Computed values

Formula & Symmetry & Case & Method & Result & expt. \\
\hline
Mg$_2$Pt & Fm$\bar{3}$m, #225 & - & SCAN & enthalpy of formation -0.80 eV/atom & Mg2Pt (I4/mcm): formation enthalpy = -195.6 kJ/mol (powder, 298 K, solution calorimetry in tin) \\
SnSe & - & two-dimensional (2D) nanosheet, +2.4% biaxial strain in its plane & DFT (PBE) & energy difference ΔE with respect to the unstrained lattice 6.979 meV atom⁻¹; average in-plane stress (tensile positive) 0.994 N/m & - \\
NbLaBa$_2$O$_6$ & C2/m, #12 & -1.6% biaxial strain in the (010) plane & AM05 & CBM effective mass 0.75 m₀ & - \\
Bi$_2$PrO$_4$Br & P4/mmm, #123 & - & MACE-MPA-0 (machine-learned potential) & average volume per atom 18.7 A^3/atom & volume = 17.89 Å³/atom (diffraction) \\